compound  space group  method  remark  calculated E_gap [eV]  lab value
MoSb2O6  P-1, No. 2  DD-r2SCANH with spin-orbit coupling  -  3.0  -
TbRh2CuB2  Cmmm  r²SCAN  4f levels left out  0.0  -
DyLiS2  P6_3mc, No. 186  r2SCAN+rVV10  4f levels left out  2.5  -
SnLi7  Im-3m, No. 229  PBE  -  0.0  -
V2O5  Fdd2, No. 43  HSE06  -  4.2  V2O5 (Pmmn): band gap 2.23 eV
Hf2YbBaO6  Pmc2_1, No. 26  HSE06  -  2.4  -
AcOI  P4/nmm, No. 129  HSE06  -  4.8  -
cubic WSnO4  -  r2SCANh  -  4.7  optical gap 2.91 eV (β, powder, microcubes)
CuNiO2H2F2  P2_1, No. 4  HSE06  -  4.0  -
γ-InSe  R3m  DD-r2SCANH with spin-orbit coupling  -  1.5  band gap 1.29 eV (γ)
defect chalcopyrite Ga2MnSe4  -  r²SCAN  -  2.1  band gap 2.67 eV (defective chalcopyrite, single crystal, 0 K, temperature-dependent optical absorption)
Al3NaP2S2  P-4m2, No. 115  r2SCANh  -  3.0  -
MgP2O4F4  I-4, No. 82  HSE06  -  7.7  -
TlSi2BTe6  P1, No. 1  HSEsol  -  1.9  -
BaCO3  Fm-3m, No. 225  HSE06  -  5.9  -
Ba5HTe2F7  P1  GW (G0W0@HSE06)  -  3.3  -
β-VAg3O4  -  an optimally tuned hybrid with spin-orbit coupling  -  3.0  -
SnSe  Pm-3m, No. 221  HSEsol  -  0.0  SnSe (Pnma): band gap 0.91 eV (300 K, optical absorption edge)
Hg2SrBaO4  C2/m, No. 12  HSE06  -  4.0  -
RhCo  Pmmn, No. 59  PBEsol  -  0.0  -
CaK2XeO6  Fm-3m, No. 225  PBE  -  1.5  -
TiAg2BaSe4  Ama2, No. 40  HSE06  -  2.1  -
TcCaSiO5  C2/c, No. 15  r²SCAN  -  1.6  -
TaLuSr2O6  Fm-3m, No. 225  HSE06  -  5.1  -
FeTc2Si  Fm-3m, No. 225  PBE  -  0.0  -
LaNi3Mn4O12  P1  r²SCAN  -  0.5  -
ZnF2  P4_2/nmc, No. 137  rev-vdW-DF2  -  3.7  ZnF2 (P42/mnm): band gap 7.0 eV
TaRuAg2O6  R-3, No. 148  HSE06  -  0.9  -
PdNa2P2  Pbca, No. 61  HSE06  -  0.2  -
Gd2MnO5  C2/m  PBE  -  1.7  -
Zr4AsTe3  P-6m2, No. 187  r²SCAN  -  0.0  -
WMn7O12  Im-3, No. 204  r²SCAN  -  0.0  -